First-principles data

When Rh3Ag2Sb (space group P-3m1) is calculated with DFT (r2SCAN), the mean atomic volume is 15.8 A^3/atom.
We ran DFT (LDA) on WSSe (space group R3m) (at 4 GPa) and found that its mean atomic volume is 17.0 A^3/atom.
When CaAgLaGa (space group F-43m) is calculated with OFR2, the mean atomic volume is 25.2 A^3/atom.
When defect chalcopyrite ZnGa2Se4 (space group I-4) is calculated with PET-OMAD-S (machine-learned potential), the mean atomic volume is 23.5 A^3/atom.
When Ti4NiAg (space group P4/mmm) (on the lattice of Ti4NiCu) is calculated with PBEsol+SOC, the electronic density of states near the Fermi level (within about 0.2 eV) is 0.596 states/eV per atom.
We ran BEEF-vdW on Rh2AgZn3 (space group Cmmm) and found that its lowest zone-center optical phonon frequency (negative if imaginary) is 75.85 cm⁻¹.
When ordered Rb0.5Na0.5CdP (space group P4mm) is calculated with DFT-PBEsol, the heat of formation is -0.30 eV/atom.
When Fe2Bi2O7 (space group C2/m) is calculated with DFT (r2SCAN), the electronic density of states near the Fermi level (within about 0.4 eV) is 0.231 states/eV per atom, the spin polarization near the Fermi level is 89.36 % and the largest atomic spin magnetic moment is 3.296 μB.
When Pb2AlNbO6 (space group I4/m) is calculated with DFT-PBEsol (remark: doubtful), the hole effective mass (harmonic mean over directions) is 0.423 m₀.
When MgZnO2 (space group P-6m2) (+2.4% uniaxial strain along [1-100], other dimensions held) is calculated with hybrid DFT (HSE06), the theoretical energy gap is 2.84 eV. Experimentally, Mg0.5Zn0.5O (alloy) has a band gap of 4.5 eV (film, metastable solid solution).
When ordered In0.5Al0.5P0.25As0.75 (space group P3m1) is calculated with DFT (r2SCAN), the mean atomic volume is 24.9 A^3/atom.
We ran DFT-PBEsol on AlAs (space group P42/mnm) (remark: without LO-TO splitting) and found that its highest Γ-point phonon frequency is 374 cm⁻¹. As measured, AlAs (zinc blende, F-43m) has a highest zone-centre phonon of 363 cm⁻¹ (Raman).
We ran DFT-PBEsol on Ga4N3P (space group P3m1) (remark: without LO-TO splitting) and found that its highest Γ-point phonon frequency is 644 cm⁻¹.
When ordered Na0.5Li1.5Se (space group P-4m2) is calculated with DFT-PBEsol, the theoretical energy gap is 2.84 eV.
When CrPb2 (space group I4/mmm) is calculated with DFT (r2SCAN) (remark: not the ground state), the total magnetic moment per atom is 1.36 μB per atom.
We ran HSE12s on 3R-NbSe2 (space group R3m) (+0.5% biaxial strain in the (0001) plane) and found that its electronic density of states near the Fermi level (within about 0.2 eV) is 0.786 states/eV per atom and its average Fermi velocity is 2.712 10⁵ m/s.
We ran DFT-PBEsol on TiNb2Si2 (space group P4/mbm) and found that its electronic density of states near the Fermi level (within about 0.2 eV) is 0.277 states/eV per atom, its modulus of rigidity (Hill average) is 132.2 GPa, its Hill Young's modulus EH is 323.0 GPa, its elastic modulus C11 is 366.0 GPa, its elastic modulus C12 is 102.4 GPa and its elastic modulus C13 is 120.3 GPa.
When HfIr2B2 (space group I4/mmm) is calculated with DFT-PBEsol (remark: without LO-TO splitting), the highest Γ-point phonon frequency is 618 cm⁻¹.
When Ti2RuMoC4 (space group P2/m) is calculated with DFT (r2SCAN), the ρ is 7.037 g cm⁻³, the mean nearest-neighbour distance is 2.137 Å, the a-axis length is 5.220 Å, the unit-cell edge length b is 3.111 Å, the lattice parameter c is 5.260 Å and the β (conventional cell) is 109.7 deg.
We ran DFT (r2SCAN) on ordered Cd0.75Zn0.25O (space group P-43m) (+1% biaxial strain in the (110) plane, other dimensions held) and found that its energy relative to the unstrained structure is 2.342 meV/atom and its average in-plane normal stress (+ tensile, − compressive) is 2.450 GPa.
We ran DFT (LDA) on SrZn3Al (space group I4mm) (remark: doubtful: it includes the strain energy of another functional's geometry) and found that its heat of formation is -0.21 eV/atom.
We ran vdW-DF3-opt2 on Ag2HgSiSe3Te (space group Cm) (+1.5% biaxial strain in the (001) plane, other dimensions held) and found that its electronic density of states near the Fermi level (within about 0.2 eV) is 0.077 states/eV per atom.
We ran r2SCAN+SOC on Ti2AuC MAX phase and found that its electronic density of states near the Fermi level (within about 0.2 eV) is 0.739 states/eV per atom.
When HfMoGa (space group I4mm) is calculated with DFT-PBEsol (remark: without LO-TO splitting), the highest Γ-point phonon frequency is 205 cm⁻¹.
We ran MS-B86bl on Zr4AuGaN2 (space group P-6m2) and found that its mean atomic volume is 16.3 A^3/atom.
When ordered BiSeI0.5Br0.5 (space group Pm) is calculated with optPBE-vdW, the mean atomic volume is 35.7 A^3/atom.
We ran DFT (r2SCAN) on YGeS (space group P4/nmm) and found that its electronic density of states near the Fermi level (within about 0.2 eV) is 0.297 states/eV per atom, its direction-averaged ωp is 5.582 eV, its ħω_p,ab is 6.783 eV, its c-axis unscreened plasma energy is 1.206 eV, its directionally averaged resistivity–mean free path product is 16.77 10⁻¹⁶ Ω m² and its (ρλ)_ab is 11.59 10⁻¹⁶ Ω m².
When Sr2InTaO6 (space group Fm-3m) is calculated with GW (G₀W₀@r2SCAN), the theoretical energy gap is 6.12 eV. When Sr2InTaO6 (P21/c) is measured, the band gap is 3.84 eV (powder, diffuse reflectance).
We ran GAM on Ni3ZnAl2 (space group P4/mmm) and found that its elastic modulus C33 is 179.8 GPa, its elastic modulus C44 is 132.6 GPa and its Poisson's ratio νH in the Hill approximation is 0.268.
When ordered Mg0.5Zn1.5SiS4 (space group R-3m) is calculated with DFT-PBEsol (remark: doubtful), the static k value is 19.1.
We ran DFT (r2SCAN) on MgZn2Ga2O6 (space group R3m) and found that its heat of formation is -2.02 eV/atom.
We ran Stillinger-Weber (force field) on ordered Hg0.4Zn0.6Se0.8Te0.2 (space group R3m) (+0.5% biaxial strain in the (0001) plane) (remark: without LO-TO splitting) and found that its highest Γ-point phonon frequency is 315 cm⁻¹.